Relaxed structures from a DFT study of Sr on Bi's site in Bi2Se3 (R-3m)

They can include metastable forms and reference structures, such as a clean host or a free molecule. Learned potentials proposed many of the starting structures, and made any amorphous part.

A periodic cell (Bi19Se30Sr, charge -1), relaxed in r2SCAN+rVV10:
50
Lattice="-10.3616 3.5894 0 -4.1447 -4.7858 -9.76 -6.217 -5.9823 9.76" pbc="T T T"
Bi -12.453 -2.398 -7.872
Bi -8.294 -2.353 -7.859
Se -14.51 -3.579 -6.296
Se -10.368 -3.529 -6.311
Se -6.21 -3.538 -6.32
Se -12.465 -0.018 -6.316
Se -16.58 -4.784 -3.491
Se -12.442 -4.784 -3.479
Se -8.295 -4.774 -3.453
Se -14.518 -1.203 -3.468
Se -10.379 -1.215 -3.464
Se -6.215 -1.216 -3.463
Bi -18.663 -5.984 -1.947
Bi -14.518 -5.984 -1.94
Bi -10.366 -5.972 -1.933
Bi -6.213 -5.975 -1.921
Bi -12.437 -2.394 -1.911
Bi -8.284 -2.384 -1.903
Bi -4.142 -2.396 -1.906
Bi -10.368 1.193 -1.93
Se -16.585 -7.186 -0.03
Se -12.44 -7.188 -0.034
Se -8.287 -7.169 -0.019
Se -14.525 -3.609 -0.018
Se -10.378 -3.587 -0.017
Se -6.244 -3.587 0.013
Se -12.415 0.005 -0.004
Se -8.283 0.021 -0.045
Se -4.144 0.023 -0.019
Bi -10.367 -8.373 1.888
Bi -16.604 -4.767 1.943
Bi -12.413 -4.76 1.943
Sr -14.499 -1.195 1.943
Bi -10.336 -1.232 1.949
Bi -6.183 -1.17 1.932
Bi -2.092 -1.176 1.925
Bi -8.273 -4.821 1.957
Se -6.361 -6.072 3.53
Se -10.382 -6.008 3.464
Se -14.508 -5.943 3.479
Se -12.249 -2.468 3.517
Se -8.23 -2.381 3.481
Se -4.127 -2.184 3.5
Se -8.324 -7.215 6.288
Se -14.516 -3.588 6.25
Se -10.348 -3.609 6.269
Se -6.221 -3.592 6.266
Bi -12.448 -4.777 7.815
Bi -8.301 -4.783 7.819
Se -16.558 -2.383 9.714

A periodic cell (Bi19Se30Sr, charge +1), relaxed in r2SCAN+rVV10:
50
Lattice="-10.3616 3.5894 0 -4.1447 -4.7858 -9.76 -6.217 -5.9823 9.76" pbc="T T T"
Bi -8.257 -2.495 -7.861
Bi -12.402 -2.302 -7.79
Se -10.349 -3.544 -6.266
Se -6.163 -3.546 -6.261
Se -12.413 0.081 -6.268
Se -14.447 -3.536 -6.231
Se -16.601 -4.807 -3.514
Se -12.422 -4.807 -3.505
Se -8.323 -4.762 -3.504
Se -14.504 -1.224 -3.542
Se -10.422 -1.16 -3.532
Se -6.23 -1.17 -3.508
Bi -14.521 -5.96 -1.967
Bi -6.252 -5.993 -1.976
Bi -12.474 -2.361 -2.03
Bi -8.327 -2.375 -2.008
Bi -4.142 -2.356 -2.02
Bi -18.644 -5.968 -1.855
Bi -10.364 -6.012 -1.946
Bi -10.411 1.206 -1.901
Se -14.524 -3.623 -0.082
Se -6.334 -3.491 -0.135
Se -12.372 0.022 -0.052
Se -10.363 -10.727 -0.008
Se -16.551 -7.17 0.028
Se -12.432 -7.182 -0.028
Se -8.244 -7.138 0.02
Se -4.064 -0.102 -0.003
Se -10.319 -3.616 0.108
Se -8.435 -0.022 0.116
Sr -14.577 -0.998 1.567
Bi -8.442 -4.664 1.83
Bi -10.344 -8.333 1.908
Bi -12.589 -4.868 1.935
Bi -16.485 -4.824 1.935
Bi -10.274 -1.026 1.895
Bi -6.144 -1.168 1.986
Bi -2.063 -1.165 1.991
Se -10.403 -5.908 3.45
Se -14.524 -6.172 3.467
Se -8.296 -2.337 3.461
Se -4.124 -2.251 3.51
Se -15.727 -2.678 3.738
Se -13.309 -2.676 3.665
Se -8.252 -7.142 6.2
Se -10.419 -3.624 6.249
Se -6.197 -3.617 6.259
Se -14.433 -3.668 6.533
Bi -8.264 -4.787 7.805
Bi -12.329 -4.796 7.899

A periodic cell (Bi37Se57Sr, charge -1), relaxed in r2SCAN+rVV10:
95
Lattice="-4.1447 9.5717 -9.76 -14.5063 3.5894 0 -4.1447 11.9646 9.76" pbc="T T T"
Bi -16.588 11.958 -7.827
Bi -12.437 11.962 -7.829
Bi -8.294 11.983 -7.83
Se -4.155 7.181 -6.271
Se -14.512 10.775 -6.265
Se -10.359 10.778 -6.271
Se -6.226 10.768 -6.273
Se -16.594 14.346 -6.266
Se -12.466 14.325 -6.257
Se -8.29 14.365 -6.249
Se -10.356 5.985 -3.481
Se -6.215 5.989 -3.472
Se -16.58 9.585 -3.467
Se -12.433 9.578 -3.475
Se -8.282 9.57 -3.473
Se -4.149 9.573 -3.46
Se -14.524 13.163 -3.464
Se -10.367 13.161 -3.487
Se -6.206 13.155 -3.474
Se -16.583 16.735 -3.46
Se -12.463 16.737 -3.468
Se -8.273 16.752 -3.499
Bi -12.434 4.789 -1.935
Bi -8.283 4.784 -1.923
Bi -4.142 4.79 -1.914
Bi -14.506 8.384 -1.908
Bi -10.359 8.384 -1.923
Bi -6.213 8.381 -1.898
Bi -16.577 11.972 -1.897
Bi -12.427 11.973 -1.915
Bi -8.286 11.969 -1.918
Bi -18.647 15.554 -1.898
Bi -14.503 15.55 -1.895
Bi -10.366 15.552 -1.932
Bi -6.213 15.556 -1.929
Bi -16.564 19.137 -1.91
Bi -12.436 19.133 -1.94
Bi -8.293 19.141 -1.944
Se -10.367 3.585 0.001
Se -6.224 3.565 -0.011
Se -2.071 3.569 -0.009
Se -4.155 7.149 0.011
Se -12.432 7.174 0.006
Se -8.302 7.167 0.01
Se -14.507 10.78 0.015
Se -10.378 10.772 -0.008
Se -6.246 10.777 0.011
Se -16.566 14.368 0.023
Se -12.401 14.366 -0.001
Se -8.293 14.378 -0.018
Se -18.648 17.955 0.013
Se -14.474 17.962 0.006
Se -10.363 17.953 -0.004
Se -20.718 21.538 0
Se -16.577 21.532 0.001
Se -12.423 21.545 -0.005
Se -8.286 21.526 -0.005
Bi -14.515 5.974 1.93
Bi -10.374 5.968 1.943
Bi -12.428 9.565 1.939
Sr -4.146 9.569 1.941
Bi -10.338 13.149 1.93
Bi -12.448 16.735 1.931
Bi -8.3 16.752 1.924
Bi -18.654 20.349 1.941
Bi -14.501 20.344 1.93
Bi -10.371 20.336 1.926
Bi -6.246 5.996 1.981
Bi -8.282 9.535 1.98
Bi -16.555 9.591 1.977
Bi -14.503 13.129 1.98
Bi -6.185 13.173 1.974
Bi -16.606 16.763 1.977
Se -14.487 8.343 3.496
Se -6.371 8.279 3.546
Se -10.396 8.358 3.502
Se -16.419 11.877 3.549
Se -12.385 11.956 3.497
Se -8.273 11.956 3.507
Se -10.356 15.548 3.486
Se -14.509 15.554 3.511
Se -6.235 15.592 3.495
Se -18.648 15.734 3.546
Se -12.433 19.142 3.489
Se -16.562 19.186 3.498
Se -14.471 10.752 6.29
Se -10.362 10.757 6.271
Se -6.202 10.763 6.259
Se -16.572 14.357 6.265
Se -12.429 14.356 6.273
Se -8.285 14.356 6.271
Se -18.642 17.982 6.288
Bi -14.5 13.154 7.825
Bi -10.35 13.164 7.829
Bi -6.215 13.168 7.826

A periodic cell (Bi19Se30Sr, charge -1), relaxed in HSE06:
50
Lattice="-10.3616 3.5894 0 -4.1447 -4.7858 -9.76 -6.217 -5.9823 9.76" pbc="T T T"
Bi -12.45 -2.398 -7.878
Bi -8.293 -2.359 -7.865
Se -14.509 -3.586 -6.326
Se -10.369 -3.535 -6.336
Se -6.212 -3.541 -6.338
Se -12.468 -0.022 -6.335
Se -16.58 -4.777 -3.465
Se -12.438 -4.778 -3.453
Se -8.295 -4.768 -3.43
Se -14.519 -1.195 -3.441
Se -10.379 -1.208 -3.444
Se -6.221 -1.217 -3.441
Bi -18.665 -5.981 -1.937
Bi -14.519 -5.977 -1.933
Bi -10.366 -5.968 -1.926
Bi -6.216 -5.971 -1.911
Bi -12.436 -2.387 -1.902
Bi -8.289 -2.38 -1.895
Bi -4.146 -2.391 -1.9
Bi -10.37 1.196 -1.923
Se -8.282 0.026 -0.051
Se -16.582 -7.191 -0.036
Se -12.441 -7.193 -0.036
Se -8.291 -7.17 -0.018
Se -14.525 -3.608 -0.015
Se -10.38 -3.588 -0.023
Se -6.246 -3.586 0.012
Se -12.412 0.011 -0.005
Se -4.14 0.025 -0.021
Bi -10.367 -8.378 1.886
Bi -16.607 -4.772 1.936
Bi -12.401 -4.763 1.937
Bi -8.272 -4.828 1.947
Sr -14.496 -1.194 1.926
Bi -10.332 -1.242 1.941
Bi -6.176 -1.172 1.927
Bi -2.094 -1.177 1.925
Se -10.378 -6.014 3.441
Se -14.507 -5.949 3.446
Se -6.384 -6.085 3.5
Se -12.238 -2.483 3.491
Se -8.225 -2.391 3.451
Se -4.128 -2.172 3.478
Se -8.329 -7.21 6.318
Se -14.514 -3.583 6.281
Se -10.343 -3.606 6.305
Se -6.217 -3.586 6.291
Bi -12.451 -4.777 7.824
Bi -8.299 -4.778 7.829
Se -16.556 -2.383 9.713

A periodic cell (Bi19Se30Sr, net moment 1 μB), relaxed in HSE06:
50
Lattice="-10.3616 3.5894 0 -4.1447 -4.7858 -9.76 -6.217 -5.9823 9.76" pbc="T T T"
Bi -12.46 -2.395 -7.872
Bi -8.299 -2.35 -7.861
Se -14.528 -3.579 -6.312
Se -10.381 -3.527 -6.319
Se -6.225 -3.525 -6.323
Se -12.478 -0.022 -6.331
Se -16.575 -4.773 -3.476
Se -12.442 -4.773 -3.467
Se -10.38 -1.213 -3.451
Se -6.206 -1.227 -3.45
Se -8.296 -4.775 -3.44
Se -14.523 -1.195 -3.448
Bi -18.655 -5.981 -1.947
Bi -14.512 -5.973 -1.941
Bi -10.365 -5.965 -1.934
Bi -6.213 -5.971 -1.912
Bi -12.434 -2.39 -1.909
Bi -8.285 -2.386 -1.905
Bi -4.141 -2.4 -1.902
Bi -10.363 1.187 -1.927
Se -8.276 0.03 -0.054
Se -16.594 -7.202 -0.041
Se -12.451 -7.204 -0.042
Se -8.302 -7.179 -0.025
Se -14.528 -3.621 -0.016
Se -10.376 -3.575 -0.024
Se -6.24 -3.573 0.011
Se -12.398 0.025 0.006
Se -4.141 0.023 -0.017
Bi -10.372 -8.37 1.891
Bi -16.612 -4.769 1.939
Bi -12.401 -4.764 1.942
Sr -14.496 -1.198 1.925
Bi -6.189 -1.165 1.94
Bi -2.104 -1.162 1.939
Bi -8.272 -4.83 1.95
Bi -10.338 -1.243 1.954
Se -10.374 -6.009 3.45
Se -6.384 -6.087 3.505
Se -14.507 -5.942 3.451
Se -12.231 -2.486 3.505
Se -8.232 -2.395 3.468
Se -4.142 -2.169 3.489
Se -8.318 -7.217 6.308
Se -14.493 -3.592 6.271
Se -10.33 -3.615 6.291
Se -6.213 -3.584 6.277
Bi -12.439 -4.786 7.821
Bi -8.287 -4.783 7.821
Se -16.558 -2.386 9.715

A periodic cell (Bi19Se30Sr, charge +1), relaxed in HSE06:
50
Lattice="-10.3616 3.5894 0 -4.1447 -4.7858 -9.76 -6.217 -5.9823 9.76" pbc="T T T"
Bi -8.255 -2.494 -7.878
Bi -12.401 -2.3 -7.804
Se -14.442 -3.521 -6.263
Se -10.346 -3.536 -6.308
Se -6.161 -3.543 -6.306
Se -12.41 0.074 -6.301
Se -16.602 -4.8 -3.474
Se -12.424 -4.803 -3.467
Se -8.32 -4.767 -3.473
Se -14.501 -1.227 -3.501
Se -10.426 -1.16 -3.496
Se -6.23 -1.171 -3.469
Bi -14.525 -5.953 -1.958
Bi -6.255 -5.994 -1.957
Bi -12.479 -2.35 -2.021
Bi -8.32 -2.385 -1.998
Bi -4.147 -2.351 -1.997
Bi -10.365 -6.015 -1.934
Bi -10.41 1.21 -1.896
Bi -18.648 -5.966 -1.844
Se -14.528 -3.633 -0.081
Se -6.331 -3.493 -0.131
Se -12.369 0.028 -0.052
Se -10.358 -10.721 -0.014
Se -16.554 -7.169 0.021
Se -12.429 -7.182 -0.031
Se -8.241 -7.139 0.019
Se -4.066 -0.1 -0.007
Se -10.315 -3.615 0.11
Se -8.443 -0.024 0.113
Sr -14.573 -1.015 1.57
Bi -8.471 -4.65 1.808
Bi -10.338 -8.336 1.89
Bi -12.595 -4.878 1.925
Bi -16.477 -4.837 1.923
Bi -10.246 -1.002 1.882
Bi -6.134 -1.159 1.971
Bi -2.069 -1.159 1.971
Se -14.522 -6.176 3.43
Se -10.41 -5.909 3.411
Se -8.282 -2.326 3.418
Se -4.124 -2.231 3.478
Se -15.712 -2.72 3.721
Se -13.323 -2.718 3.651
Se -8.263 -7.149 6.247
Se -10.422 -3.639 6.3
Se -6.205 -3.614 6.302
Se -14.433 -3.652 6.54
Bi -8.261 -4.792 7.823
Bi -12.338 -4.783 7.898

A periodic cell (Bi19Se30Sr, charge -1), relaxed in DD-RSH-CAM:
50
Lattice="-10.3616 3.5894 0 -4.1447 -4.7858 -9.76 -6.217 -5.9823 9.76" pbc="T T T"
Bi -12.451 -2.401 -7.875
Bi -8.291 -2.357 -7.863
Se -14.51 -3.582 -6.309
Se -10.367 -3.533 -6.325
Se -6.21 -3.541 -6.333
Se -12.465 -0.023 -6.329
Se -16.581 -4.779 -3.477
Se -12.441 -4.78 -3.465
Se -14.519 -1.198 -3.454
Se -10.379 -1.211 -3.45
Se -8.295 -4.772 -3.439
Se -6.216 -1.211 -3.449
Bi -18.665 -5.981 -1.944
Bi -14.52 -5.98 -1.937
Bi -10.368 -5.969 -1.929
Bi -6.215 -5.972 -1.917
Bi -12.439 -2.39 -1.908
Bi -8.286 -2.382 -1.9
Bi -4.144 -2.392 -1.903
Bi -10.37 1.196 -1.926
Se -16.585 -7.186 -0.03
Se -12.44 -7.187 -0.034
Se -8.287 -7.169 -0.019
Se -14.525 -3.61 -0.018
Se -10.378 -3.587 -0.017
Se -6.244 -3.587 0.013
Se -12.415 0.006 -0.004
Se -8.283 0.02 -0.045
Se -4.144 0.023 -0.019
Bi -10.365 -8.376 1.885
Bi -16.602 -4.771 1.94
Bi -12.411 -4.763 1.94
Sr -14.497 -1.198 1.939
Bi -10.333 -1.234 1.946
Bi -6.181 -1.173 1.929
Bi -2.09 -1.179 1.923
Bi -8.271 -4.824 1.954
Se -6.361 -6.076 3.517
Se -10.382 -6.012 3.451
Se -14.507 -5.948 3.465
Se -12.249 -2.471 3.503
Se -8.23 -2.385 3.468
Se -4.127 -2.188 3.486
Se -8.324 -7.21 6.301
Se -14.516 -3.586 6.263
Se -10.349 -3.605 6.283
Se -6.221 -3.588 6.279
Bi -12.45 -4.774 7.819
Bi -8.303 -4.78 7.822
Se -16.558 -2.383 9.714

A periodic cell (Bi19Se30Sr, net moment 1 μB), relaxed in DD-RSH-CAM:
50
Lattice="-10.3616 3.5894 0 -4.1447 -4.7858 -9.76 -6.217 -5.9823 9.76" pbc="T T T"
Bi -12.457 -2.397 -7.865
Bi -8.298 -2.35 -7.856
Se -14.527 -3.577 -6.303
Se -10.374 -3.526 -6.311
Se -6.221 -3.523 -6.317
Se -12.478 -0.018 -6.322
Se -16.573 -4.776 -3.481
Se -12.441 -4.776 -3.476
Se -8.293 -4.784 -3.451
Se -14.52 -1.2 -3.461
Se -10.377 -1.214 -3.46
Se -6.204 -1.223 -3.458
Bi -18.656 -5.982 -1.951
Bi -14.513 -5.977 -1.945
Bi -10.367 -5.967 -1.938
Bi -6.212 -5.972 -1.918
Bi -12.434 -2.391 -1.917
Bi -8.284 -2.387 -1.915
Bi -4.139 -2.4 -1.911
Bi -10.365 1.188 -1.933
Se -16.59 -7.196 -0.034
Se -12.449 -7.197 -0.038
Se -8.299 -7.178 -0.023
Se -14.528 -3.622 -0.018
Se -10.373 -3.578 -0.02
Se -6.242 -3.576 0.009
Se -12.405 0.023 0.003
Se -8.279 0.024 -0.048
Se -4.143 0.022 -0.019
Bi -10.37 -8.369 1.894
Bi -16.611 -4.771 1.944
Bi -12.408 -4.761 1.946
Sr -14.495 -1.201 1.939
Bi -6.191 -1.168 1.942
Bi -2.098 -1.161 1.939
Bi -8.273 -4.826 1.955
Bi -10.341 -1.237 1.958
Se -6.372 -6.079 3.521
Se -10.378 -6.006 3.46
Se -14.509 -5.939 3.466
Se -12.244 -2.479 3.521
Se -8.237 -2.394 3.475
Se -4.137 -2.183 3.494
Se -8.313 -7.213 6.289
Se -14.501 -3.595 6.263
Se -10.337 -3.612 6.274
Se -6.214 -3.585 6.271
Bi -12.44 -4.783 7.814
Bi -8.289 -4.784 7.816
Se -16.558 -2.386 9.717

A periodic cell (Bi19Se30Sr, charge +1), relaxed in DD-RSH-CAM:
50
Lattice="-10.3616 3.5894 0 -4.1447 -4.7858 -9.76 -6.217 -5.9823 9.76" pbc="T T T"
Bi -8.254 -2.491 -7.871
Bi -12.403 -2.305 -7.798
Se -10.345 -3.537 -6.292
Se -6.162 -3.544 -6.29
Se -12.409 0.077 -6.287
Se -14.443 -3.526 -6.247
Se -16.604 -4.802 -3.488
Se -12.427 -4.805 -3.484
Se -8.322 -4.766 -3.486
Se -14.5 -1.228 -3.518
Se -10.425 -1.16 -3.51
Se -6.23 -1.17 -3.484
Bi -14.526 -5.955 -1.963
Bi -6.254 -5.993 -1.964
Bi -12.477 -2.355 -2.025
Bi -8.322 -2.382 -2.003
Bi -4.146 -2.353 -2.006
Bi -10.366 -6.013 -1.94
Bi -10.407 1.209 -1.896
Bi -18.648 -5.967 -1.848
Se -14.526 -3.627 -0.082
Se -6.33 -3.492 -0.133
Se -12.37 0.024 -0.052
Se -10.361 -10.722 -0.012
Se -16.555 -7.168 0.024
Se -12.429 -7.179 -0.031
Se -8.244 -7.139 0.018
Se -4.066 -0.1 -0.005
Se -10.313 -3.616 0.11
Se -8.442 -0.026 0.117
Sr -14.575 -1.011 1.569
Bi -8.459 -4.656 1.817
Bi -10.339 -8.336 1.897
Bi -12.59 -4.872 1.928
Bi -16.479 -4.832 1.928
Bi -10.257 -1.013 1.889
Bi -6.137 -1.161 1.976
Bi -2.067 -1.163 1.978
Se -14.521 -6.169 3.445
Se -10.406 -5.907 3.425
Se -8.285 -2.329 3.433
Se -4.124 -2.242 3.487
Se -15.713 -2.703 3.729
Se -13.325 -2.703 3.657
Se -8.258 -7.149 6.231
Se -10.425 -3.638 6.285
Se -6.203 -3.617 6.286
Se -14.432 -3.657 6.532
Bi -8.261 -4.791 7.816
Bi -12.34 -4.787 7.899
